DFT results

Formula & Symmetry & Case & Theory & Remark & Result & expt. \\
\hline
Y2ScGaN4 & Pmmm, #47 & - & hybrid DFT (HSE06) & - & ΔE relative to the Pmm2 configuration 71.70 meV per atom & - \\
MoP2 & Cmc21, #36 & -0.75% [100] uniaxial strain & r²SCAN+D3(BJ) & - & computed band gap 0.00 eV & unstrained MoP2 (orthorhombic Cmc21): band gap = 0 eV (metallic, no gap) \\
Ti2Ag5 & I4/mmm, #139 & -0.75% [100] uniaxial strain & DFT (r2SCAN) & - & cell volume per atom 17.2 Å^3/atom & - \\
Ru2CoNiAl4 & P4/mmm, #123 & 100% unlike-species pairs, P4/mmm ordering & SCAN & - & DOS within ~0.4 eV of EF 0.254 states/eV per atom & - \\
C14H12N2O4 & P-1, #2 & - & HSEsol & doubtful & effective mass of electrons 2.55 m0 & - \\
NbW2Mo4 & C2/m, #12 & at 8 GPa & CHGNet 0.3.0 (machine-learned potential) & - & cell volume per atom 15.8 Å^3/atom & - \\
Cr2Co3 & I4/mmm, #139 & at 10 GPa & DFT-PBEsol & - & lattice constant a 2.415 Å; c lattice constant 17.13 Å; crystallographic density Dx 9.336 g/cc; average nearest-neighbor distance 2.413 Å; minimum first-shell distance around Cr 2.415 Å; maximum first-shell Cr–neighbour separation r_max 2.425 Å & - \\
ZrTiGe2Se2 & P4mm, #99 & - & DFT-PBEsol & - & incompressibility 119 GPa & - \\
Na2SrSe2 & P-3m1 & +1% biaxial strain in the (11-20) plane & hybrid DFT (HSE06) & - & effective mass of electrons 0.24 m0 & - \\
Ba2CaTaSe6 & C2/m, #12 & - & hybrid DFT (HSE06) & - & DOS within ~0.2 eV of EF 0.239 states/eV per atom & - \\
Ag2HgGeSeTe3 & Aem2, #39 & 42% unlike-species pairs, Cm ordering & hybrid DFT (HSE06) & - & computed band gap 0.24 eV & - \\
Se2S & P1, #1 & biaxially strained by -2.4% in the (001) plane & HSE06+D3 & - & maximum first-shell S–neighbour separation r_max 2.189 Å; out-of-plane strain normal to (001) 1.795 % & - \\